DFT results

[DFT-LDA] intermetallic Cr7Sn [Pm-3], lattice fixed to that of Cr7Ge: density of states within about 0.2 eV of the Fermi level = 0.814 states/eV per atom
[DFT-LDA] Zr6MnSn2 [P-62m], at 4 GPa: density of states within about 0.2 eV of the Fermi level = 1.097 states/eV per atom
[rev-vdW-DF2] Ni2Ge [P-62m], +2% biaxial strain in the (0001) plane: density of states within about 0.2 eV of the Fermi level = 0.450 states/eV per atom
[DFT (PBEsol)] intermetallic Lu2NiGa [P4/mmm]: density of states within about 0.2 eV of the Fermi level = 0.528 states/eV per atom, mean Fermi velocity = 4.538 10⁵ m/s
[r2SCAN meta-GGA] HfV5 [P2/m], on the lattice of TiV5: density of states within about 0.2 eV of the Fermi level = 1.554 states/eV per atom
[DFT (PBEsol)] manganese iron silicide MnFe2Si [Fm-3m], biaxial ε_∥ = +3%, (001) plane: density of states within about 0.2 eV of the Fermi level = 0.750 states/eV per atom, mean Fermi velocity = 1.532 10⁵ m/s, spin polarisation near the Fermi level = 87.46 %, largest spin moment on one atom = 2.307 μB, energy relative to the unstrained cell = 8.943 meV/atom, mean in-plane stress, positive in tension = 7.253 GPa
[DFT (PBEsol)] intermetallic Ir4Fe [R-3m] (remark: doubtful: two programs disagree under PBEsol): density of states within about 0.2 eV of the Fermi level = 1.017 states/eV per atom, largest spin moment on one atom = 2.386 μB
[r2SCAN+SOC] zirconium niobium germanide Zr2Nb2Ge3 [C2/m], biaxial ε_∥ = +1.5%, (001) plane: density of states within about 0.2 eV of the Fermi level = 0.412 states/eV per atom
[DFT (PBEsol)] Ba2Mn3Sb2O2 [I4/mmm]: density of states within about 0.2 eV of the Fermi level = 0.481 states/eV per atom, spin polarisation near the Fermi level = 0.30 %, largest spin moment on one atom = 3.788 μB [expt.: ordered moment = 3.617 μB (tetragonal layered 2322-type, single crystal, for Mn, 6 K, single-crystal neutron diffraction)]
[OFR2] intermetallic AuCu3 [Pmm2]: density of states within about 0.2 eV of the Fermi level = 0.296 states/eV per atom, mean Fermi velocity = 9.310 10⁵ m/s
[BEEF-vdW] yttrium osmium boride YOs3B2 [P6/mmm]: density of states within about 0.2 eV of the Fermi level = 0.570 states/eV per atom
[DFT (PBEsol)] intermetallic TaCo4Al5 [P4/mmm]: density of states within about 0.2 eV of the Fermi level = 0.481 states/eV per atom, shear modulus (Hill average) = 113.9 GPa, Young's modulus (Hill average) = 283.7 GPa, elastic constant C11 = 323.8 GPa, elastic constant C12 = 112.0 GPa, elastic constant C13 = 133.4 GPa
[optB86b-vdW] intermetallic NbWMo2 [Fm-3m]: density of states within about 0.2 eV of the Fermi level = 0.502 states/eV per atom, mean Fermi velocity = 6.944 10⁵ m/s
[r2SCAN meta-GGA] intermetallic Nb5Cu3 [P4/mmm], lattice fixed to that of Zr5Cu3: density of states within about 0.2 eV of the Fermi level = 1.240 states/eV per atom
[DFT (PBEsol)] intermetallic V3In [Cmcm]: density of states within about 0.2 eV of the Fermi level = 0.830 states/eV per atom, shear modulus (Hill average) = 61.55 GPa, Young's modulus (Hill average) = 161.7 GPa, Poisson's ratio (Hill average) = 0.314, longitudinal speed of sound in a polycrystal = 5.517 km/s, transverse speed of sound in a polycrystal = 2.874 km/s
[WC] intermetallic LaCu4In [Cmmm], lattice fixed to that of LaPd4In: density of states within about 0.2 eV of the Fermi level = 0.484 states/eV per atom